DFT results

rVV10 run on C8H10N2 (P2_1/c, monoclinic) finished: volume = 8.6 Å³/atom; vs observed: volume 9.35 Å³/atom (295 K, diffraction)
r²SCAN run on spinel In2CdS4 finished: volume = 23.3 Å³/atom; vs observed: volume 22.48 Å³/atom (diffraction)
r²SCAN run on MgPb4SSe4 (I4/m, tetragonal) finished: volume = 27.3 Å³/atom
r²SCAN run on CdZnSSe (P6_3mc, hexagonal), (10-10)-plane biaxial strain: +2% finished: volume = 24.5 Å³/atom
GGA-PBEsol run on TaRuCo2 (P4/mmm, tetragonal), [100] axis strained uniaxially by +1.2% finished: volume = 12.6 Å³/atom
PET-OMat-S (machine-learned potential) run on Fe6GaGe (P-6m2, hexagonal) finished: volume = 12.1 Å³/atom
GGA-PBEsol run on LaHfNO2 (Pmma), at 2.5 GPa finished: volume = 13.6 Å³/atom
LDA run on BiBr3 (R-3, rhombohedral) finished: volume = 32.7 Å³/atom; vs observed: BiBr3 (C2/m): volume 36.37 Å³/atom (diffraction)
SevenNet-l3i5 (machine-learned potential) run on Ni2AgAl5 (P2, monoclinic) finished: volume = 14.2 Å³/atom
MACE-MPA-0 (machine-learned potential) run on AgIn6Sn (P4/mmm) finished: volume = 25.8 Å³/atom
GGA-PBEsol run on CoCu (R-3m, rhombohedral), 2 GPa finished: volume = 10.8 Å³/atom
GGA-PBEsol run on MgAg2SiTeSe3 (Cm, monoclinic) finished: volume = 25.9 Å³/atom